With GFN1-xTB (tight binding), we obtain for Ge₅C₃ [#115] a V/N of 16 Å³ per atom.
Calculations on MgNi₂Ga [#225] with LDA yield a V/N of 12 Å³ per atom.
Calculations on Zr3O [P6322] (at 10 GPa) with r2SCAN yield a V/N of 17 Å³ per atom. Experiment gives Zr3O (R-3c) at ambient pressure a volume of 17.83 Å³/atom (diffraction).
Calculations on Zn₄As [#221] with vdW-DF-cx yield a V/N of 23 Å³ per atom.